Simulation summary

With DFT (PBE), we obtain for silver copper chloride (AgCuCl<sub>2</sub>) in P3m1, trigonal (P = 4 GPa) a calculated minimum direct band gap of 0.436 eV. Calculations on molybdenum monoboride in I4<sub>1</sub>/amd, tetragonal ((110) biaxial strain, ε = -3.6%) with PET-OMAD-S (machine-learned potential) yield a volume of 9.6 Å³ per atom. When unstrained MoB (I41/amd) is measured, the volume is 10.23 Å³/atom (diffraction). With DFT (PBEsol), we obtain for scheelite-type yttrium orthovanadate a mass per unit volume of 4.850 g cm⁻³, a mean nearest-neighbour (NN) spacing of 1.828 Å, an a-axis lattice constant of 5.009 Å, a unit-cell edge length c of 11.13 Å and an Y-site bond length averaged over the 8 nearest neighbours of 2.350 Å. As measured, it has a = 5.04, c = 11.24 Å (powder, X-ray diffraction). As measured, YVO4 (I41/amd) has a density of 4.22 g/cm³ (298 K). With rev-vdW-DF2, we obtain for Sn<sub>4</sub>SSe<sub>2</sub>Te in Pmmm, orthorhombic (+4.5% shear, axes [001] and [010]) an energy difference ΔE with respect to the unstrained lattice of 2.290 meV per atom and a shearing stress (τ) of 0.507 GPa. Calculations on C<sub>3</sub>Si in P-4m2, tetragonal ((001) biaxial strain, ε = -2%) with DFT (PBEsol) yield a volume of 7.7 Å³ per atom. Calculations on GeSb<sub>2</sub>Se<sub>2</sub>Te<sub>2</sub> in Imm2, orthorhombic with DFT (LDA) yield an a-axis lattice constant of 5.776 Å, a lattice parameter b of 5.850 Å, a unit-cell edge length c of 11.58 Å, a mass per unit volume of 6.191 g cm⁻³ and a mean nearest-neighbour (NN) spacing of 2.710 Å. With DFT (PBE), we obtain for rock salt rubidium hydride (ε<sub>biax</sub> = +1.5% in the (001) plane, all other strains zero) (remark: doubtful: the differences between the cells may be largely numerical noise or rounding) an electron band mass of 0.49 mₑ. With DFT (r2SCAN), we obtain for In<sub>3</sub>P<sub>2</sub>As in Cm, monoclinic (Cm ordered phase, 44% dissimilar pairs) an energy relative to the Cm ordering with 50% unlike pairs of 1.599 meV per atom. With DFT (PBE), we obtain for KLaRu2S6 in P4/mmm a mass per unit volume of 4.580 g cm⁻³, a mean nearest-neighbour (NN) spacing of 2.513 Å, an a-axis lattice constant of 4.650 Å, a unit-cell edge length c of 9.599 Å and a S-site bond length averaged over the 2 nearest neighbours of 2.399 Å. With DFT (PBEsol), we obtain for the Cd-In compound Cd<sub>3</sub>In in Immm, orthorhombic (uniaxial strain ε = -0.8% along [100]) a volume of 22.5 Å³ per atom. With GW (G₀W₀@PBE), we obtain for Sn3GeO4 in Cm (at 8 GPa) a calculated VBM–CBM gap of 1.18 eV. With SevenNet-l3i5 (machine-learned potential), we obtain for hafnium zirconium titanium silicide (HfZrTi<sub>2</sub>Si<sub>4</sub>) in Pm, monoclinic a lowest ω<sub>opt</sub>(Γ) (< 0 if imaginary) of 122.2 cm-1. With DFT (r2SCAN), we obtain for silver indium oxide in P4/mmm, tetragonal (remark: doubtful) a density of electronic states g(E) within roughly 0.2 eV on either side of the Fermi level of 0.191 states/eV per atom. With GW (G₀W₀@LDA), we obtain for zinc-blende GaN in F-43m a calculated VBM–CBM gap of 2.77 eV. Experimentally, it has a band gap of 3.3 eV (zincblende, low temperature). Calculations on rock salt lead(II) sulfide (uniaxial strain ε = +0.8% along [001]) with rev-vdW-DF2 yield a harmonic mean of the directional hole effective masses of 0.136 mₑ. Experimentally, unstrained PbS (Fm-3m) has a hole mass of 0.1 m_e. Calculations on cadmium mercury sulfide (CdHgS<sub>2</sub>) in R3m, rhombohedral (uniaxial strain ε = +0.5% along [11-20]) with DFT (PBE) (remark: doubtful: the gap is so narrow that the bands may be crossed or inverted) yield a calculated minimum direct band gap of 0.121 eV.